crystal & space group & system & experiment & functional & remark & result \\
\hline
BaZn$_{4}$La & F$\bar{4}$3m, No. 216 & - & - & r²SCAN & - & average volume per atom 22.7 Å³ per atom \\
CaNiAgSi$_{2}$ & I$\bar{4}$m2, No. 119 & keeping the CaNiCuSi$_{2}$ lattice & - & HSE12s & - & density of states within about 0.2 eV of the Fermi energy 0.344 states/eV per atom \\
Cd$_{3}$HgSSe$_{2}$Te & Cm, No. 8 & - & - & rVV10 & doubtful: it includes the strain energy of another functional's geometry & ΔH$_{f}$ -0.43 eV per atom \\
Cd1 Hg4 S1 Se1 Te3 & Cm & - & - & PBEsol & - & average volume per atom 31.2 Å³ per atom \\
AuInSb2 & Pmm2 & - & - & PBEsol & - & ΔH$_{f}$ 0.08 eV per atom \\
Sc$_{3}$RuAg$_{2}$ & P4/mmm, No. 123 & - & - & PBEsol & - & average volume per atom 18.1 Å³ per atom \\
Rb2Ba2AsSb & P4mm & - & - & PET-MAD-S 1.6 (machine-learned potential) & - & lowest zone-centre optic mode frequency (negative when imaginary) 16.55 1/cm \\
nitrogen(IV) oxide & Im$\bar{3}$, No. 204 & at 2 GPa & NO2 (Im-3) at ambient pressure: volume 12.94 Å³/atom (100 K, diffraction) & r²SCAN+D3(BJ) & - & average volume per atom 11.3 Å³ per atom \\
VMoWS$_{4}$ & Cm, No. 8 & - & - & PBEsol & not the ground state & ΔH$_{f}$ -0.82 eV per atom \\
Zr$_{2}$MoC$_{2}$N & P$\bar{3}$m1, No. 164 & - & - & vdW-DF-cx & doubtful: it includes the strain energy of another functional's geometry & ΔH$_{f}$ -1.13 eV per atom \\
InAlSe2 & Pnma & - & - & PET-OMat-S (machine-learned potential) & - & average volume per atom 29.7 Å³ per atom \\
MgCd$_{2}$Te$_{3}$ & Cmc2$_{1}$, No. 36 & - & - & DSH & - & calculated direct gap E$_{g}$,dir 2.581 eV \\